Simulation summary

rVV10 predicts that Ta₂MgS₄ (space group Imm2) (at 12 gigapascals) (remark: doubtful: the gap is so narrow that the bands may be crossed or inverted) has a calculated minimum direct band gap of 0.432 eV.

LDA gives C7H9NO2Se (space group P1) a calculated minimum direct band gap of 3.995 eV.

PBEsol predicts that orthorhombic InLaO₃ (space group Pnma) ((001) in-plane biaxial strain of +1.2%) has a calculated minimum direct band gap of 2.782 eV.

GLLB-SC predicts that GaZnF₅ (space group Immm) (+1.5% uniaxial strain parallel to [100]) has a calculated minimum direct band gap of 7.608 eV.

DD-r²SCANH gives C₅H₅FBrN (space group P2₁/m) a calculated minimum direct band gap of 5.396 eV.

HSE06+D3(BJ) gives W₂S₃Se (space group R3m) a calculated minimum direct band gap of 1.466 eV.

LDA gives an isolated sheet of ZnCl₂ (biaxial strain ε∥ = +0.75%) a calculated minimum direct band gap of 4.456 eV.

ωB97X predicts that RbCuF6 (space group R-3m) (on the lattice of RbAgF6) has a calculated minimum direct band gap of 7.739 eV.

r2SCAN gives HfCdN₂ (space group I4₁/amd) (using the ZnHfN₂ cell parameters) a calculated minimum direct band gap of 2.733 eV.

DD-r²SCANH gives TeSeO₄ (space group Ima2) ((100) in-plane biaxial strain of -4.5%) a calculated minimum direct band gap of 4.548 eV.

GW (G0W0@PBEsol) gives K2RbAsF6 (space group Fm-3m) a calculated minimum direct band gap of 6.494 eV and an optical transition energy (median) of 13.27 eV.

vdW-DF-cx gives Al₃InSbAs₃ (space group P1) a calculated minimum direct band gap of 0.892 eV.

HISS gives CdMgGe (space group F-43m) (+0.75% uniaxial strain parallel to [111]) a calculated minimum direct band gap of 0.720 eV.

rVV10 gives C₁₂H₁₀Cl₂ZnN₂O₄ (space group P-1) a calculated minimum direct band gap of 2.424 eV.

HSE06 predicts that GeCu₂O₄ (space group C2/c) ((110) in-plane biaxial strain of -0.5%) has a calculated minimum direct band gap of 3.869 eV and a largest atomic spin magnetic moment of 0.738 Bohr magnetons. When GeCu2O4 (I41/amd) is measured, the ordered moment is 0.89 μB (for Cu, roughly, at 2 K, by neutron diffraction, on a powder).

DSH predicts that SnIn₂PbO₆ (space group R-3) has a calculated minimum direct band gap of 3.904 eV.

PBEsol+SOC gives Zn₃BeTe₄ (space group P-4m2) a calculated minimum direct band gap of 1.275 eV.

HSE06 gives Mg₂PdK₂Cl₈ (space group C2/m) a calculated minimum direct band gap of 3.537 eV and a hole effective mass (harmonic mean over directions) of 2.881 m_e.

r²SCAN+D3(BJ) gives C₁₈H₁₀Cl₂O₂S₂ (space group P-1) (+1.5% uniaxial strain parallel to [100]) a calculated minimum direct band gap of 1.464 eV. In experiments on unstrained C18H10Cl2O2S2 (P-1), the optical gap is 2.08 eV (295 K, optical spectroscopy).

HSE06+D3 predicts that HfS₃ (space group P2₁/m) (+0.5% uniaxial strain parallel to [010]) has a calculated minimum direct band gap of 2.017 eV, a strain-induced change in total energy of 0.220 meV atom⁻¹ and a uniaxial stress (tension positive) of 0.777 GPa. In experiments on HfS3 (monoclinic ZrSe3-type, P21/m), the smallest direct gap is 2.3 eV (nanostructure, UV-vis-NIR absorption).

HLE17 predicts that Sb₂S₂Se (space group R-3m) has a calculated minimum direct band gap of 0.913 eV. Measurements on Sb2S2Se (alloy, Pnma) find a band gap of 1.42 eV (film, optical transmission).

B1WC predicts that Zn₅Hg₃S₇Se (space group P3m1) has a calculated minimum direct band gap of 1.325 eV.

M11 gives SiF4 (space group C2/c) a calculated minimum direct band gap of 16.33 eV.

r²SCAN0 gives Al2B3P4As (space group R3m) (-3% biaxial strain in the (0001) plane) a calculated minimum direct band gap of 2.859 eV.